First-principles data

Task: estimate the hybrid DFT (HSE06) result for a (100)-oriented surface of orthorhombic zirconium titanate in Pmn2$_{1}$ (d$_{slab}$ = 7.8 Å).
Answer: calculated band-gap energy 5.5 eV
Measurements on bulk ZrTiO4 (alloy, Pbcn) find a band gap of 3.65 eV (diffuse reflectance at room temperature).

Q: What does DFT-PBEsol give for a (0001) surface slab of HfTi$_{3}$ (t ≈ 9 Å, outermost Hf atoms replaced with In)?
A: The density of states within about 0.2 eV of the Fermi energy is 1.461 states/eV per atom, the spin polarization near the Fermi level is -5.94 % and the maximum local spin moment is 0.338 μB.

Task: estimate the DFT-PBEsol result for Al substituting for Ti in rutile TiO2 in P42/mnm (under +1.2% of biaxial strain in the (001) plane, 1 in 8).
Answer: substitution energy E$_{sub}$ 2.6 eV

Task: estimate the revPBE result for a (010)-oriented surface of beta-tungsten diphosphide (d$_{slab}$ = 11.1 Å).
Answer: density of states within about 0.2 eV of the Fermi energy 0.349 states/eV per atom